[DFT (r2SCAN)] Y2ScInN4 (space group Cmmm), -1% uniaxial strain along [010]: unit-cell parameter a = 6.722 Å, b-axis length = 9.434 Å, unit-cell parameter c = 3.381 Å, crystal density = 6.098 g/cc, mean NN distance = 2.330 Å, min. In–1NN distance = 2.423 Å
[MACE-MPA-0 (machine-learned potential)] Pd3TeS3Se2 (space group Cm) (remark: without LO-TO splitting): highest-frequency Γ mode without LO–TO splitting = 256 cm^-1
[DFT (PBEsol)] Ga2SbS4 (space group I4/m) (remark: without LO-TO splitting): highest-frequency Γ mode without LO–TO splitting = 384 cm^-1
[DFT (PBEsol)] Ti3Si4C7 (space group R3m), +2% biaxial strain in the (10-10) plane, other dimensions held: energy relative to the unstrained structure = 13.12 meV atom⁻¹, mean in-plane stress σ∥ (positive = tensile) = 8.862 GPa
[DFT (PBEsol)] ordered Fe2Sb0.25As0.75 (space group I4mm): mean atomic volume = 13.0 Å³ per atom
[DFT (r2SCAN)] NiTa (space group P4/nmm) (remark: without LO-TO splitting): highest-frequency Γ mode without LO–TO splitting = 226 cm^-1
[hybrid DFT (HSE06)] Ti2VB6 (space group P6/mmm): calculated band gap Eg = 0.00 eV
[HISS+SOC] Ga4PAs2Sb (space group I-42m), on the lattice of Al4PAs2Sb: calculated band gap Eg = 1.42 eV
[HISS] Ca4PtPd (space group C2/m): mean atomic volume = 33.7 Å³ per atom
[MACE-MPA-0 (machine-learned potential)] MgRhCu2 (space group I4/mmm) (remark: doubtful: it relaxed to a cell whose proportions differ from the given one's by over 8%): G_Hill = 43.52 GPa, modulus of elasticity (Hill average) = 116.1 GPa, stiffness matrix element C11 = 142.7 GPa, stiffness matrix element C12 = 101.0 GPa, stiffness matrix element C13 = 104.5 GPa, stiffness matrix element C33 = 144.9 GPa
[HSE12] CdPt5As (space group P4/mmm): electronic DOS in a window of about ±0.2 eV centered on the Fermi energy = 0.304 states/eV per atom
[SevenNet-0 (machine-learned potential)] CaAuF5 (space group P-1): mean atomic volume = 18.9 Å³ per atom
[r2SCAN+SOC] AgGaSiSe4 (space group I-4): mean atomic volume = 24.8 Å³ per atom
[DFT (r2SCAN)] Au2CdGeTe4 (space group I-42m), on the lattice of Au2CdSiTe4: mean NN distance = 2.676 Å, average distance from the Ge site to its 4 nearest neighbors = 2.631 Å
[DFT (PBEsol)] Ti6AgSn (space group P-6m2): bulk modulus K = 126 GPa
[DFT (r2SCAN)] YSbO3 (space group R3m): formation energy from the elements = -2.60 eV/atom
[DFT (LDA)] wurtzite ZnS (space group P63mc) (remark: without LO-TO splitting): highest-frequency Γ mode without LO–TO splitting = 349 cm^-1 [measured: ZnS (F-43m): highest zone-centre phonon = 277 cm⁻¹ (Raman scattering at room temperature)]
[SevenNet-0 (machine-learned potential)] Rh5Pt (space group Cmmm) (remark: without LO-TO splitting): highest-frequency Γ mode without LO–TO splitting = 205 cm^-1
[MACE-MPA-0 (machine-learned potential)] Ag4SiGeTe6 (space group Cm) (remark: without LO-TO splitting): highest-frequency Γ mode without LO–TO splitting = 314 cm^-1
[DFT (r2SCAN)] Sn2CuIn (space group P4/mmm): electronic DOS in a window of about ±0.2 eV centered on the Fermi energy = 0.407 states/eV per atom, Drude plasma energy ħω_p averaged over directions = 9.195 eV, basal-plane Drude plasma energy ħω_p = 9.387 eV, intraband plasma frequency ωp (E ∥ c) = 8.799 eV, product of resistivity and electron mean free path, averaged over directions = 8.143 10⁻¹⁶ Ω m², ρλ figure of merit for basal-plane transport = 7.839 10⁻¹⁶ Ω m²
[DFT (PBEsol)] orthorhombic Bi2SiO5 (space group Cmc2_1), +1.2% shear strain between [001] and [010]: ε(0) = 30.9 [measured: unstrained Bi2SiO5 (orthorhombic, Cmc21): static permittivity = 30]
[DFT (r2SCAN)] Ca2Pd3Si (space group R-3m), -1% biaxial strain in the (11-20) plane (remark: without LO-TO splitting): highest-frequency Γ mode without LO–TO splitting = 284 cm^-1
[hybrid DFT (HSE06)] Nb2WMo4 (space group R3m): calculated band gap Eg = 0.00 eV
[DFT (r2SCAN)] NbVFe (space group Imma), -1.2% biaxial strain in the (010) plane: mean atomic volume = 13.5 Å³ per atom
[PET-OMat-S (machine-learned potential)] CaTiAu2Ge (space group I-4m2): stiffness matrix element C44 = 32.17 GPa, Hill-averaged Poisson ratio = 0.344, vL (polycrystal) = 3.770 km/s, transverse acoustic velocity vT in polycrystalline form = 1.838 km/s, θD from the mean sound velocity = 224.5 K
[DFT (LDA)] RbKH2Cl4 (space group I422): θD from the mean sound velocity = 237.4 K
[DFT (PBEsol)] Pt6Zn2N (space group P4/mmm), on the lattice of Ni6Zn2N: electronic DOS in a window of about ±0.2 eV centered on the Fermi energy = 0.324 states/eV per atom
[DFT (PBEsol)] Ti2NbCu (space group Fm-3m), on the lattice of Ti2NbPd: electronic DOS in a window of about ±0.2 eV centered on the Fermi energy = 0.949 states/eV per atom, average band velocity magnitude at EF = 2.673 10⁵ m/s, Drude plasma energy ħω_p averaged over directions = 3.729 eV, product of resistivity and electron mean free path, averaged over directions = 10.56 10⁻¹⁶ Ω m²
[optB88-vdW] Ti2ZrS3Se3 (space group P3m1), at 2 GPa: electronic DOS in a window of about ±0.2 eV centered on the Fermi energy = 0.212 states/eV per atom
[DFT (r2SCAN)] ZnHfN2 (space group I-42d), +0.8% biaxial strain in the (001) plane: out-of-plane strain normal to (001) = -0.976 %
[PBEsol+D3(BJ)] AuInS2 (space group P-4m2): formation energy from the elements = -0.33 eV/atom
[evGW0@PBEsol] Zn2SeTe (space group R3m): calculated band gap Eg = 1.56 eV [measured: ZnSe0.5Te0.5 (alloy, F-43m): band gap = 2.12 eV]